Calculated properties

Sn2Pt2S4Te3Se, two-dimensional crystal, ε = +4.5% along the shortest lattice translation, zero transverse strain; MACE-MPA-0 (machine-learned potential); strain energy 15.13 meV/atom; uniaxial membrane stress (negative in compression) 2.524 N/m
hcp Ni in P63/mmc; EAM (force field); isotropic shear modulus μ (Hill approximation) 78.90 GPa; E_VRH 205.9 GPa; total energy with respect to the face-centered cubic phase 2.40 meV/atom; ν (Hill average) 0.305; polycrystalline longitudinal sound velocity 5.606 km/s; transverse elastic wave velocity in the polycrystal 2.969 km/s; vs measured: Ni (Fm-3m): shear modulus = 77 GPa, Poisson's ratio = 0.306 (isotropic, unmagnetised), longitudinal speed of sound = 5480 m/s, transverse speed of sound = 2.96 km/s (293 K, isotropic solid); Ni (fcc, Fm-3m): Young's modulus = 210 GPa
BiScO3 in R3c; HSEsol; computed energy gap 4.15 eV
IrPtAl2 in P4/mmm; GGA-PBE (remark: without LO-TO splitting); highest Γ-point phonon frequency 383 cm^-1
GeTiO4 in Cmmm, in the unit cell of GeSiO4; GGA-PBE; electron band mass 0.67 mₑ
LiBiTi2O6 in Pmm2; rSCAN (remark: doubtful); electron band mass 1.50 mₑ
BiSbTe4 in P-6m2; rev-vdW-DF2; lowest optical phonon frequency at Γ (imaginary shown as negative) -28.26 cm^-1
Ba2ZrMoO6 in Fm-3m, -3.6% uniaxial strain along [111]; SevenNet-l3i5 (machine-learned potential); strain energy 9.731 meV/atom; applied uniaxial stress (σ > 0 for tension) -5.837 GPa
cubic CsCdCl3; r2SCAN+rVV10; volume per atom 28.6 Å3/atom; vs measured: volume = 28.12 Å³/atom (diffraction)
alpha-Mg3Sb2, in the unit cell of Mg3Bi2; GGA-PBEsol; K0 33 GPa; vs measured: unstrained Mg3Sb2 (P-3m1): bulk modulus = 36.4 GPa (resonant ultrasound spectroscopy)
hexagonal Ni2In, at 3 GPa; r²SCAN (remark: doubtful: the average over energy may be far from the value at the Fermi level itself, and can even change the other way); near-Fermi-level density of states (DOS, window half-width ≈ 0.2 eV) 0.637 states/eV per atom
AgCu2Co in P-6m2; GGA-PBE; near-Fermi-level density of states (DOS, window half-width ≈ 0.2 eV) 0.663 states/eV per atom; ⟨vF⟩ 4.494 10⁵ m/s; spin polarisation in the vicinity of the Fermi level -48.66 %; largest single-site spin moment (m_max) 1.701 Bohr magnetons
Sb2AsPO10 in C2, -2.25% uniaxial strain along [001]; GGA-PBE; volume per atom 13.2 Å3/atom
WMoS2Se2 in P-6m2; GFN1-xTB (tight binding) (remark: doubtful: it relaxed to a cell whose proportions differ from the given one's by over 8%); volume per atom 18.2 Å3/atom
ZrTiCu2 in P4mm, +1% biaxial strain in the (001) plane; MACE-MPA-0 (machine-learned potential); strain energy 0.627 meV/atom; average in-plane stress (tensile positive) 0.638 GPa
InAl3C3 in P-6m2, +0.75% strain applied along the [1-100] axis; GGA-PBEsol; lattice constant a 3.419 Å; c-axis lattice parameter 9.426 Å; volumetric mass density 4.057 g/cm^3; average nearest-neighbor distance 2.020 Å; minimum first-shell distance around Al 1.968 Å; d_max from Al to its first coordination shell 2.128 Å
Zn6S5Se in P-4m2; GGA-PBEsol; computed energy gap 1.84 eV
tetragonal CaTiO3 in I4/mcm; GGA-PBE (remark: doubtful); electron band mass 0.78 mₑ
CdSiN2 in P3m1, in the unit cell of ZnSiN2; GGA-PBE; computed minimum direct energy gap 0.190 eV
KBiHf2O6 in Amm2, at 5 GPa; PET-OMAD-S (machine-learned potential); volume per atom 13.5 Å3/atom
RbNiGe3O8 in C2; PBE+U; volume per atom 17.0 Å3/atom
InGaN2 in P3m1, at 6 GPa; LDA; volume per atom 12.8 Å3/atom
Y3ScIn2N6 in Pmmm, +3% biaxial strain in the (001) plane, other dimensions held; r²SCAN; computed minimum direct energy gap 0.453 eV
Li4GeCO6 in C2, at 16 GPa; r²SCAN; volume per atom 8.3 Å3/atom
NaAg2PS4 in I-42m; RPBE; electron band mass 0.30 mₑ
CdZnSe2 in P63mc; GGA-PBEsol; lowest optical phonon frequency at Γ (imaginary shown as negative) 29.75 cm^-1
BiMnS3 in C2/m, +2.25% biaxial strain parallel to (010); r2SCANh; magnetic moment per atom 0.00 μB/atom
Hf3TiN4 in R-3m, +2.4% biaxial strain in the (10-10) plane; SCAN; computed energy gap 0.00 eV
PdNiCo2Sn4 in P-3m1; SevenNet-l3i5 (machine-learned potential); volume per atom 18.1 Å3/atom
TaSiAs in P4/nmm; GGA-PBE; lowest optical phonon frequency at Γ (imaginary shown as negative) 90.81 cm^-1
GaAl2P3 in P3m1, -0.8% biaxial strain parallel to (0001); GFN1-xTB (tight binding); strain energy 1.211 meV/atom; average in-plane stress (tensile positive) -1.164 GPa
RuAuAg2 in Pmm2; PET-OMat-S (machine-learned potential); formation energy 0.34 eV atom⁻¹